HSE06@PBE run on H4MgCdO4, sheet, +2% biaxial strain in its plane finished: electron affinity = 1.42 eV
PBE+D3(BJ) run on hexagonal MoSSe (space group P-6m2) finished: E_form = -0.83 eV per atom
DFT-PBE run on monoclinic SnPSe₃ (space group P2₁/c), -3% [100] uniaxial strain, lateral dimensions fixed finished: hole effective mass mh* harmonically averaged over directions = 0.745 m_0, E_strain = 3.958 meV/atom, uniaxial normal stress (compression negative) = -1.480 GPa
DFT-r2SCAN run on hexagonal TiCo (space group P-6m2) finished: D(E) averaged from about 0.2 eV below to about 0.2 eV above EF = 1.289 states/eV per atom, mean magnitude of the group velocity on the Fermi surface = 2.328 10⁵ m/s
MACE-MPA-0+D3(BJ) (machine-learned potential) run on monoclinic W₂SSe₃ (space group C2/m), +2% isotropic strain within the (100) plane finished: mean atomic volume = 20.6 Å³ per atom
MACE-MPA-0 (machine-learned potential) run on trigonal LaScAl₂O₆ (space group P-3m1) finished: E_form = -3.25 eV per atom
MACE-MPA-0 (machine-learned potential) run on orthorhombic Co₂IrAg (space group Pmm2) (remark: without LO-TO splitting) finished: highest phonon wavenumber at q = 0 (without LO–TO splitting) = 209 cm⁻¹
PW91 run on monoclinic WTi₂ZrN₄ (space group P2/m), lattice fixed to that of CrTi₂ZrN₄ finished: D(E) averaged from about 0.2 eV below to about 0.2 eV above EF = 0.401 states/eV per atom
DFT-r2SCAN run on cubic LiRh₂As (space group Fm-3m) finished: mean atomic volume = 12.9 Å³ per atom
DFT-PBE run on Na2TaNbO6 (space group Pmm2) finished: mean atomic volume = 12.7 Å³ per atom
DFT-PBE run on RbFe2S3 (space group Cmcm), -0.8% uniaxial strain along [100] finished: mean atomic volume = 22.8 Å³ per atom; vs measured: unstrained RbFe2S3 (Cmcm): volume 23.52 Å³/atom (diffraction)
DFT-PBE run on rhombohedral Ti₅V₂C₂N₅ (space group R3m), +3% biaxial strain parallel to (0001), zero out-of-plane strain finished: calculated band gap Eg = 0.00 eV
DFT-PBE run on Hg5Se2Te3 (space group C2), -1.5% biaxial strain in the (001) plane finished: E_strain = 2.299 meV/atom, average in-plane normal stress (+ tensile, − compressive) = -0.725 GPa
DFT-PBE run on h-MgO (space group P63/mmc), +1.5% uniaxial strain along [0001] finished: a = 3.504 Å, unit cell dimension c = 4.294 Å, density ρ = 2.932 g cm⁻³, average distance from each atom to its closest neighbor = 2.023 Å, minimum first-shell distance around Mg = 2.023 Å, maximum first-shell Mg–neighbour separation r_max = 2.147 Å; vs measured: unstrained MgO (Fm-3m): density 3.58 g/cm³ (Irtran 5)
PET-MAD-S 1.6 (machine-learned potential) run on orthorhombic HfNb₄N₅ (space group Immm) finished: E_form = -1.32 eV per atom
DFT-PBEsol run on rhombohedral KTaO₃ (space group R3m) finished: calculated band gap Eg = 2.08 eV; vs measured: KTaO3 (perovskite): band gap 3.5 eV (indirect)
r²SCAN+D3(BJ) run on In₂Te₃, two-dimensional (2D) nanosheet, under an in-plane biaxial strain of +1.5% finished: work function φ = 5.66 eV
PET-OMat-S (machine-learned potential) run on Zn5S2Se2Te (space group R3m), +1.6% biaxial strain in the (0001) plane finished: E_strain = 4.167 meV/atom, average in-plane normal stress (+ tensile, − compressive) = 1.733 GPa
PBE+D3(BJ) run on AsSb3Se2Te4 (space group Pm) finished: density ρ = 6.459 g cm⁻³, average distance from each atom to its closest neighbor = 2.856 Å, a = 7.169 Å, b lattice parameter = 4.135 Å, unit cell dimension c = 9.903 Å, cell angle beta (conventional cell) = 103.9 °
DFT (LDA) run on trigonal ScInAl₂As₄ (space group P3m1) finished: effective mass of electrons = 0.92 m_0
vdW-DF-C09 run on GeSc₂Se₄, two-dimensional (2D) nanosheet, under an in-plane biaxial strain of +1.5% (remark: doubtful) finished: electron affinity = 4.94 eV
DFT-PBEsol run on monoclinic Nb₄AsP₃ (space group C2), +0.75% isotropic strain within the (010) plane finished: E_strain = 1.973 meV/atom, average in-plane normal stress (+ tensile, − compressive) = 2.808 GPa
DFT-PBE run on marcasite FeS₂ (space group Pnnm), +1.6% [001] uniaxial strain, lateral dimensions fixed finished: calculated smallest direct gap = 1.184 eV
DFT-PBEsol run on orthorhombic In₂Ga₃P₂As₃ (space group Imm2), -4.5% strain applied along the [001] axis finished: mean atomic volume = 23.4 Å³ per atom
HSE06@PBE run on monoclinic Ba₂LaNbO₆ (space group C2/m), -3% isotropic strain within the (100) plane finished: calculated band gap Eg = 5.11 eV
DFT-PBE run on rhombohedral SbNi₂AlO₆ (space group R3), +1% isotropic strain within the (0001) plane finished: largest atomic spin magnetic moment = 1.480 μB, E_strain = 1.990 meV/atom, average in-plane normal stress (+ tensile, − compressive) = 3.355 GPa
DFT-PBE run on tetragonal Sr₃HfZrO₇ (space group I4mm) finished: mean atomic volume = 15.2 Å³ per atom
HSE06@PBE run on GaS, two-dimensional (2D) nanosheet, uniaxial strain εyy = +1.6%, y in-plane and ⊥ shortest lattice vector finished: calculated band gap Eg = 3.14 eV
DFT-PBE run on body-centered tetragonal In finished: bulk modulus B = 35 GPa; vs measured: bulk modulus 41 GPa (298 K)
PBE+D3(BJ) run on trigonal ZnAl₂SnO₆ (space group P-3m1), +1% isotropic strain within the (0001) plane finished: a = 3.144 Å, unit cell dimension c = 13.26 Å, density ρ = 4.889 g cm⁻³, average distance from each atom to its closest neighbor = 1.904 Å, minimum first-shell distance around Zn = 2.129 Å, maximum first-shell Zn–neighbour separation r_max = 2.129 Å
DFT-r2SCAN run on monoclinic Mg₂GeSnO₆ (space group Cc), +1.5% isotropic strain within the (100) plane finished: mean atomic volume = 13.0 Å³ per atom
DFT-PBEsol run on trirutile CoTa₂O₆ finished: E_form = -2.43 eV per atom